Simulation summary

Crystal	Symmetry	System	Method	Volume [Å³/atom]	observed
rhombohedral HfMg<sub>2</sub>GeO<sub>6</sub>	R3, No. 146	+0.75% biaxial strain in the (0001) plane	PBE	11.0	-
cubic SnPdAg<sub>2</sub>	F-43m, No. 216	-	PBEsol	17.2	-
tetragonal WO<sub>2</sub>Cl	P4/mmm, No. 123	+1.6% biaxial strain in the (001) plane	LDA	17.2	-
alpha-YbH<sub>2</sub>	-	+2% uniaxial strain along [100]	MACE-MPA-0 (machine-learned potential)	11.4	unstrained YbH2 (Pnma): volume = 11.84 Å³/atom (diffraction)